Computed values

Li2GeO3 [Cmc21]
functional: rVV10
elastic constant C33: 135 GPa
elastic constant C44: 48.6 GPa
elastic constant C66: 35.9 GPa

rocksalt EuTe [Fm-3m]
functional: optB88-vdW
spin moment of Eu: 6.84 μB
lab value: ordered moment = 6.94 μB (NaCl type, for Eu, extrapolated to 0 K)

OsTe2 [Pa-3]
functional: HSE06+D3
formation energy: -0.34 eV per atom

stibnite Sb2S3 [Pnma]
functional: DFT-r2SCAN
volume: 26.0 Å³ per atom
lab value: volume = 24.22 Å³/atom (128 K, diffraction)

KSb [P21/c]
functional: r²SCAN-L
volume: 38.1 Å³ per atom
lab value: volume = 37.39 Å³/atom (diffraction)

hercynite (FeAl2O4)
functional: DFT-PBE
volume: 9.9 Å³ per atom
lab value: volume = 9.69 Å³/atom (diffraction)

skutterudite IrSb3
functional: revPBE+D3
volume: 24.7 Å³ per atom
lab value: volume = 24.76 Å³/atom (diffraction)

Fe2MnGa [Fm-3m]
functional: BEEF-vdW
lattice constant a: 5.825 Å

V4O7 [P-1]
functional: PBE+U
calculated band gap: 0.55 eV
lab value: band gap = 0.15 eV

EuO [Fm-3m]
functional: PBE0
volume: 16.8 Å³ per atom
lab value: volume = 17.01 Å³/atom (diffraction)

RbPb2Cl5 [P21/c]
functional: PBE0
volume: 29.5 Å³ per atom

VOCl [Pmmn]
functional: LAK
spin moment of V: 1.52 μB
lab value: ordered moment = 1.48 μB (orthorhombic, for V, 4 K)

Ni3Sn4 [C2/m]
functional: DFT-PBE
isotropic shear modulus: 47.7 GPa
isotropic Young's modulus: 123 GPa
isotropic Poisson's ratio: 0.292
elastic constant C11: 175 GPa
elastic constant C12: 64.2 GPa
elastic constant C13: 60.9 GPa
lab value: shear modulus = 45 GPa, Young's modulus = 133.3 GPa (293 K, static compression test), Poisson's ratio = 0.33 (monoclinic)

gamma'-MoC
functional: DFT-PBE
elastic constant C33: 475 GPa
elastic constant C44: 165 GPa
elastic constant C66: 177 GPa

HgIn2Te4 [I-42m]
functional: DFT-PBEsol
formation energy: -0.26 eV per atom

CeOs4P12 [Im-3]
functional: PBE+D3
volume: 15.3 Å³ per atom